First-principles data

Formula, Space group, Case, Method, Remark, Result, experimental value
intermetallic V8Rh, I4/mmm, -1.2% axial strain in the [001] direction, r²SCAN, -, lowest optical phonon at the zone centre (negative if imaginary) 147.6 cm⁻¹, -
LiYPtSi, F-43m, -, AM05, without LO-TO splitting, top optical phonon 379 cm⁻¹, -
CaZn2P2 (calcium zinc phosphide), P-3m1, +4.5% axial strain in the [11-20] direction, PET-MAD-S 1.6 (machine-learned potential), -, mean lattice thermal conductivity at 300 K 4.953 W/(m K); lattice thermal conductivity across the c axis at 300 K 5.429 W/(m K); lattice thermal conductivity along the c axis at 300 K 4.001 W/(m K); mean lattice thermal conductivity at 300 K with a single isotope of each element 5.096 W/(m K), "unstrained CaZn2P2 (P-3m1): thermal conductivity = 3.3 W/(m K) (295 K, experimental lattice thermal conductivity)"
Sn6S5Se, C2/m, -, SevenNet-l3i5 (machine-learned potential), -, lowest optical phonon at the zone centre (negative if imaginary) -74.79 cm⁻¹, -
Hg6S2TeSe3, P1, -, optB86b-vdW, doubtful: it includes the strain energy of another functional's geometry, energy of formation -0.1 eV per atom, -
Ga2AlPSb2, P3m1, "biaxial ε∥ = -1%, (10-10) plane", SCAN, -, density of states within about 0.2 eV of the Fermi level 0.034 states/eV per atom, -
silver tungsten sulfide (Ag2WS4), I-42m, -, DFT-LDA, -, lowest optical phonon at the zone centre (negative if imaginary) 53.57 cm⁻¹, -
Sn2Ge4SeTe5, P3m1, -, r²SCAN, -, energy of formation -0.1 eV per atom, -
intermetallic Ti4MoCu3, P4mm, -, GGA-PBEsol, -, lowest optical phonon at the zone centre (negative if imaginary) 67.46 cm⁻¹, -
TiGeSi, Cmmm, -, MS0, -, energy of formation -0.2 eV per atom, -
ordered Cd0.4Zn0.6Te, I-4m2, +2.4% [100]/[001] shear strain, r²SCAN, -, theoretical band gap 1.4 eV, "Cd0.4Zn0.6Te (alloy, zincblende, F-43m): optical gap = 1.7 eV (film, direct, thermally evaporated, annealed at 400 C in Ar, UV-VIS-NIR spectroscopy)"
boron trichloride (BCl3), P63/m, external pressure of 2 GPa, r2SCAN+D3(BJ), without LO-TO splitting, top optical phonon 934 cm⁻¹, -
intermetallic LaPdCuZn, R3m, "biaxial ε∥ = -1.2%, (11-20) plane", PET-OMat-S (machine-learned potential), -, volume 20 Å³ per atom, -
Ba4SrAu2S8 (barium strontium gold sulfide), I4/mmm, -, r²SCAN, -, theoretical band gap 0.2 eV, -
SrAg2GeS4, I222, -, DFT-LDA, -, lowest optical phonon at the zone centre (negative if imaginary) 46.49 cm⁻¹, -
SrNbO3, R-3c, -, AM05, -, volume 13 Å³ per atom, SrNbO3 (Pnma): volume = 13.07 Å³/atom (diffraction)
Zr3NbSi2C2, P3m1, -, PET-OMat-S (machine-learned potential), -, shear modulus (Hill average) 88.74 GPa; Young's modulus (Hill average) 223.6 GPa; elastic constant C11 250.5 GPa; elastic constant C12 96.90 GPa; elastic constant C13 108.9 GPa; elastic constant C33 269.2 GPa, -
BaSrAuP (barium strontium gold phosphide), F-43m, -, GGA-PBEsol, -, volume 27 Å³ per atom, -
Fr2AgGaF6 (francium silver gallium fluoride), Fm-3m, -, HSE03, doubtful, hole mass (harmonic mean over directions) 2.158 m_e, -
BeAg2TiSe4 (beryllium silver titanium selenide), I-4, -, HISS+SOC, -, mean electron mass 1.00 electron masses, -
InAlPSb, Pmc21, -, revTPSS, doubtful: it includes the strain energy of another functional's geometry, energy of formation -0.2 eV per atom, -
Li2CdSnTe3Se, Cm, -, GGA-PBEsol, -, lowest optical phonon at the zone centre (negative if imaginary) 37.85 cm⁻¹, -
CaMnF6, R-3, -4.5% uniaxial strain along [0001], GGA-PBEsol, -, "largest spin moment on one atom 2.476 μB; energy relative to the unstrained cell 2.594 meV/atom; uniaxial stress, positive in tension -1.105 GPa", -
sodium (Na), P63/mmc, -, GGA-PBEsol, -, volume 36 Å³ per atom, "volume = 37.81 Å³/atom (5 K, diffraction)"